Calculations on rhombohedral SnSi7C8 [#160] (uniaxially strained by +2% along [11-20], zero transverse strain) with DFT-PBE yield a reciprocal of the direction-averaged inverse hole effective mass of 0.613 mₑ, an energy difference ΔE with respect to the unstrained lattice of 5.793 meV per atom and a uniaxial tensile stress (negative in compression) of 8.136 GPa.
Calculations on awaruite (FeNi3) (+1.5% uniaxial deformation along [001]) with WC yield a DOS at the Fermi level of 0.761 states/eV per atom, an average band velocity magnitude at E_F of 3.144 10⁵ m/s, a spin polarization P close to the Fermi level of -60.89 % and a highest spin moment of any atom of 2.847 μB. Measurements on unstrained FeNi3 (Cu3Au type, Pm-3m) find an ordered moment of 2.99 μB (for Fe, ordered state).
With DFT (LDA), we obtain for monoclinic Cu2InGaO4 [#12] (+2% uniaxial deformation along [001]) an effective mass of electrons of 0.46 mₑ.
Calculations on Mn2Fe2PdNi11 [Amm2] (+2% biaxial strain in the (100) plane) with SevenNet-l3i5 (machine-learned potential) yield an energy difference ΔE with respect to the unstrained lattice of 4.832 meV per atom and an average in-plane normal stress (+ tensile, − compressive) of 3.241 GPa.
With DFT-PBE, we obtain for monoclinic Ta2NbPO10 [#6] a mean distance between the phosphorus site and the 5 closest atoms of 1.738 angstrom.
With PBE+U, we obtain for monoclinic Ca2MnGaO5 [#9] a cell volume per atom of 12.7 Å^3/atom.
Calculations on ScPb2TaO6 [Amm2] (+2% biaxial strain in the (001) plane) with DFT-PBE yield a cell volume per atom of 14.6 Å^3/atom.
Calculations on rhombohedral PbBi [#166] with LAK (remark: doubtful) yield a total-energy difference E − E_P4/mmm of 21.58 meV per atom.
Calculations on monoclinic GeSi2O6 [#5] (-1% uniaxial deformation along [001]) with DFT-PBE yield an effective mass of electrons of 0.63 mₑ.
Calculations on a 2D form of TaPbSe2S2 with DFT-PBE yield an average DOS within approximately ±0.2 eV of the Fermi level of 0.428 states/eV per atom.
Calculations on orthorhombic HfZrO4 [#65] (+2% uniaxial deformation along [100]) with HSE06@PBE yield a theoretical minimum direct band gap of 5.528 eV.
With DFT-PBE, we obtain for orthorhombic Ni2GaBi [#31] (-0.8% (001) biaxial strain) a cell volume per atom of 16.2 Å^3/atom.
Calculations on trigonal Al3PAs2 [#156] with rSCAN (remark: doubtful: it includes the strain energy of another functional's geometry) yield an enthalpy of formation of -0.68 eV atom⁻¹.
With DFT-PBEsol, we obtain for monoclinic Ca4Se3Te [#8] a mass density of 3.003 g/cm³, an average nearest-neighbour interatomic distance of 2.836 angstrom, an a of 15.57 angstrom, a b lattice parameter of 4.688 angstrom, a unit-cell parameter c of 8.089 angstrom and an angle β between the conventional lattice vectors a and c of 100.5 °.
Calculations on orthorhombic TiTa [#65] (fixed TiW cell) with DFT (LDA) (remark: without LO-TO splitting) yield a maximum zone-center phonon frequency (no LO-TO splitting) of 209 cm⁻¹.
With DFT-PBEsol, we obtain for BaCd2PAs [P4mm] an enthalpy of formation of -0.50 eV atom⁻¹.
Calculations on orthorhombic B3PAs2 [#44] (+1.6% (100) biaxial strain) with GFN1-xTB (tight binding) yield a cell volume per atom of 13.0 Å^3/atom.
Calculations on rhombohedral Mg2LaTaO6 [#148] (+1% (0001) biaxial strain) with DFT-PBEsol yield a perpendicular strain ε_⊥ along the (0001) normal of -0.678 %.
With LAK, we obtain for Ti4MoC5 [R-3m] an average DOS within approximately ±0.2 eV of the Fermi level of 0.209 states/eV per atom.
Calculations on orthorhombic Co2Cu2Al [#44] (-1.5% uniaxial deformation along [100]) with optB88-vdW yield a net magnetic moment μ of 0.47 Bohr magnetons per atom.
Calculations on hexagonal TiMoN2 [#194] (-1% (0001) biaxial strain) with PET-OMat-S (machine-learned potential) yield an energy difference ΔE with respect to the unstrained lattice of 3.755 meV per atom and an average in-plane normal stress (+ tensile, − compressive) of -6.308 GPa.
Calculations on TaVO5 [P2/m] with MS2 yield a cell volume per atom of 11.2 Å^3/atom. Measurements on TaVO5 (Pnma) find a volume of 16.19 Å³/atom (diffraction).
With MACE-MPA-0 (machine-learned potential), we obtain for rhombohedral ZrTi3N4 [#166] (-0.8% (0001) biaxial strain) a cell volume per atom of 10.1 Å^3/atom.
With DFT-PBE, we obtain for tetragonal Sc2Ru3Fe3C2 [#115] an enthalpy of formation of -0.22 eV atom⁻¹.